Simulation summary

## TaO<sub>2</sub>Cl (P4/mmm)
DFT-PBEsol results
volume per atom: 18.4 Å3/atom

## B1 CaS
DFT-PBE results
volume per atom: 23.4 Å3/atom
observed: volume = 23.03 Å³/atom (diffraction)

## α-Si3N4 (P31c)
non-SCC DFTB (tight binding) results
volume per atom: 10.4 Å3/atom
observed: volume = 10.49 Å³/atom (diffraction)

## SiGe (Pm), under biaxial strain of -1% in the (001) plane
PET-OMAD-S (machine-learned potential) results
volume per atom: 20.9 Å3/atom

## intermetallic Au<sub>2</sub>Pb (Fd-3m)
DFT-PBEsol results
volume per atom: 20.9 Å3/atom
observed: volume = 20.75 Å³/atom (diffraction)

## yttrium gallium nitride YGa<sub>5</sub>N<sub>6</sub> (P-3m1)
PET-OMAD-S (machine-learned potential) results
volume per atom: 10.2 Å3/atom

## NaBa2Ta3O10 (P4/mmm)
DFT-PBE results
volume per atom: 15.5 Å3/atom

## scheelite-type NaO<sub>4</sub>I, P = 6 GPa
MACE-MPA-0 (machine-learned potential) results
volume per atom: 13.0 Å3/atom
observed: NaO4I (I41/a) at ambient pressure: volume = 14.18 Å³/atom (diffraction)

## tin rhenium sulfide SnReS<sub>4</sub> (P3m1), P = 1 GPa
rev-vdW-DF2 results
volume per atom: 20.0 Å3/atom

## Sn2PbSi5 (Cmm2), +2% biaxial strain in the (001) plane
DFT-r2SCAN results
volume per atom: 26.2 Å3/atom

## thulium iron antimonide TmFeSb<sub>3</sub> (Pbcm)
DFT-PBE results
volume per atom: 22.5 Å3/atom

## ferroselite (FeSe<sub>2</sub>)
DFT-PBEsol results
volume per atom: 15.9 Å3/atom
observed: volume = 16.58 Å³/atom (diffraction)

## Ga2BAs3 (P3m1)
DFT-PBEsol results
volume per atom: 19.6 Å3/atom

## Al3NPAs (P3m1), +2% biaxial strain in the (0001) plane
DFT-PBEsol results
volume per atom: 18.1 Å3/atom

## intermetallic Ag<sub>2</sub>In (P6<sub>3</sub>/mmc), P = 10 GPa
PET-OMat-S (machine-learned potential) results
volume per atom: 17.8 Å3/atom

## zinc telluride ZnTe (F-43m)
DFT-r2SCAN results
volume per atom: 28.3 Å3/atom
observed: volume = 28.08 Å³/atom (diffraction)

## tetragonal AgGaS<sub>2</sub>
PBE+D3 results
volume per atom: 21.3 Å3/atom
observed: volume = 21.15 Å³/atom (diffraction)

## titanium vanadium niobium oxide TiV<sub>2</sub>NbO<sub>8</sub> (C2/m)
DFT-PBE results
volume per atom: 10.8 Å3/atom

## yttrium indium nitride YInN<sub>2</sub> (P3m1)
MACE-MPA-0 (machine-learned potential) results
volume per atom: 14.0 Å3/atom

## Sn<sub>2</sub>GeGa<sub>5</sub> (P3m1)
DFT-r2SCAN results
volume per atom: 24.0 Å3/atom

## lead zirconium ruthenium oxide Pb<sub>2</sub>ZrRuO<sub>6</sub> (Fm-3m)
DFT-r2SCAN results
volume per atom: 13.3 Å3/atom

## barium strontium zirconium oxide BaSrZr<sub>2</sub>O<sub>6</sub> (P4/mmm), ordering with P4/mmm symmetry, 67% of pairs unlike
rigid-ion Morse (force field) results
volume per atom: 14.6 Å3/atom

## magnesium cadmium oxide Mg<sub>2</sub>Cd<sub>3</sub>O<sub>5</sub> (Imm2)
MACE-MPA-0 (machine-learned potential) results
volume per atom: 14.9 Å3/atom

## intermetallic Ag<sub>3</sub>Cu<sub>3</sub>Sn<sub>2</sub> (Pmm2), under biaxial strain of -1.5% in the (100) plane
DFT-PBEsol results
volume per atom: 15.9 Å3/atom

## zirconium tantalum carbide ZrTa<sub>2</sub>C<sub>3</sub> (P-3m1), +0.8% strain applied along the [0001] axis
PET-OMAD-S (machine-learned potential) results
volume per atom: 11.5 Å3/atom

## SnSi<sub>2</sub>Ge<sub>3</sub> (Cm), Cm-ordered
DFT-PBEsol results
volume per atom: 23.5 Å3/atom

## rubidium vanadium tungsten oxide Rb<sub>2</sub>VW<sub>3</sub>O<sub>12</sub> (Cm)
PBE+U results
volume per atom: 15.5 Å3/atom

## strontium copper oxide SrCu<sub>2</sub>O<sub>3</sub> (Cmmm), under biaxial strain of -2.4% in the (010) plane
DFT-r2SCAN results
volume per atom: 12.8 Å3/atom

## Zr2Fe (I4/mcm), +0.5% uniaxial strain along [100]
DFT-r2SCAN results
volume per atom: 18.6 Å3/atom
observed: unstrained Zr2Fe (I4/mcm): volume = 19.01 Å³/atom (diffraction)

## iron cobalt nickel boride Fe<sub>5</sub>CoNi<sub>2</sub>B<sub>8</sub> (Pm), +1% strain applied along the [100] axis
DFT-PBEsol results
volume per atom: 7.7 Å3/atom

## BiSbTe3 (Immm)
DFT-PBEsol results
volume per atom: 31.7 Å3/atom

## Y2ScGaN4 (R-3m), -1.5% uniaxial strain along [1-100]
DFT-PBEsol results
volume per atom: 12.2 Å3/atom